Simulation summary

At the r²SCAN+rVV10 level, rhombohedral Rb3I2 [R-3m] shows a volume of 58.5 Å³ per atom. According to DFT (r2SCAN), hexagonal Tm2Ru3Al [P6_3/mmc] (remark: 4f moments left out) has a largest atomic moment of 0.83 μB, a magnetisation of 0.24 T, a size of the spin polarisation at Fermi level of 4 % and a lead of parallel spins over the best other order of 8 meV per magnetic atom. At the DFT (r2SCAN) level, cubic Zr6Ta2C7 [Fm-3m] shows a net magnetic moment of 0.00 μB per atom. According to DFT (r2SCAN), orthorhombic Na2CuMgF7 [Imma] has a net magnetic moment of 0.00 μB per atom. Experimentally, MoP (P-6m2) has a bulk modulus of 213 GPa (WC-type hexagonal, powder, 300 K, high-pressure synchrotron XRD). At the DFT (PBE) level, hexagonal MoP [P-6m2] shows a bulk modulus of 220 GPa. At the r²SCAN+rVV10 level, rhombohedral CuMgScS3 [R3m] shows a formation energy of -1.53 eV per atom. According to r²SCAN+rVV10, monoclinic HfTe3 [P2_1/m] has a net magnetic moment of 0.00 μB per atom. According to hybrid DFT (HSE06), orthorhombic TlCaBr3 [Pnma] has a calculated least direct gap of 4.88 eV. According to DFT (r2SCAN), orthorhombic LuSc2Hf6 [Cmcm] has a formation energy of 0.02 eV per atom. In experiments on Fe2O3 (R-3c), the volume is 10.04 Å³/atom (diffraction). At the DFT (PBE) level, Fe2O3 [C2/m] shows a volume of 11.0 Å³ per atom. At the hybrid DFT (HSE06) level, K2TlVO4 [Ccc2] shows a calculated least direct gap of 2.89 eV. At the DFT (r2SCAN) level, tetragonal Cs10Cu5O8 [I4/m] (remark: the magnetic order is undecided) shows a net magnetic moment of 0.04 μB per atom. At the DFT (r2SCAN) level, Mn5Ge3C [P63/mcm] shows a net magnetic moment of 1.47 μB per atom. At the DFT (PBE) level, RbY2H7 [P-3m1] shows a formation energy of -0.38 eV per atom. According to DFT (r2SCAN), Mn3P4 [C2/m] has a volume of 13.6 Å³ per atom. At the DFT (r2SCAN) level, NiGa3S6 [P1] shows a density of 3.57 g/cm³, an energy above competing phases of 119 meV/atom and a cohesive energy of 3.70 eV/atom. According to r²SCAN+U, Cu4Fe3O12 [Im-3] has a formation energy of -0.81 eV per atom. At the r²SCAN+U level, monoclinic MnCr5O16 [P2/m] shows a net magnetic moment of 0.00 μB per atom. According to the learned potential PET-OMATPES, at its own relaxed structure and not DFT's, rhombohedral K2Mn2Te2O9 [R3] has a volume, as a learned potential alone relaxes it of 14.62 Å³ per atom, a formation energy, as a learned potential alone relaxes it of -1.652 eV per atom and an energy above rivals, as a learned potential alone relaxes it of 74 meV per atom. According to hybrid DFT (HSE06), LaSbTe [Pnma] has a calculated least direct gap of 0.86 eV. At the r²SCAN+rVV10 level, monoclinic ReO3Cl [C2/m] (no spin) shows a formation energy of -1.43 eV per atom. At the DFT (PBE) level, monoclinic LiGd2VO6 [P2_1/c] shows a formation energy of -2.90 eV per atom. At the r²SCAN+rVV10 level, triclinic (Se8)(SCl2)2 [P1] shows a density of 3.51 g/cm³, an energy above competing phases of 113 meV/atom and a cohesive energy of 2.44 eV/atom. At the r²SCAN+rVV10 level, trigonal K3Sc(PO4)2 [P-3] shows a bulk modulus of 69 GPa.